Computed values

With HSE06+D3, we obtain for orthorhombic InI (indium(I) iodide) (Cmcm, No. 63) an average volume per atom of 34.5 Å3/atom. In experiments on it, the volume is 37.35 Å³/atom (diffraction).
Calculations on Bi2Sn2O7 (P41212) with r2SCAN meta-GGA yield an average volume per atom of 13.8 Å3/atom.
Calculations on triclinic BiZn7O3F13 (P-1, No. 2) with r²SCAN+rVV10 yield an average volume per atom of 11.4 Å3/atom.
Calculations on monoclinic Gd15MnO24 (C2, No. 5) with r2SCAN meta-GGA yield an average volume per atom of 15.5 Å3/atom.
Calculations on orthorhombic Cr7C5 (Cmcm, No. 63) with r2SCAN meta-GGA yield an average volume per atom of 9.5 Å3/atom.
With r²SCAN+rVV10, we obtain for triclinic Cs2C14Te3 (P1, No. 1) an average volume per atom of 20.9 Å3/atom.
Calculations on cubic ordered Hf0.5Ti0.5Tc (Fm-3m, No. 225) with r2SCAN meta-GGA yield an average volume per atom of 16.0 Å3/atom.
With r2SCAN meta-GGA, we obtain for X2-YSO (C2/c, No. 15) an average volume per atom of 13.4 Å3/atom. As measured, it has a volume of 13.32 Å³/atom (diffraction).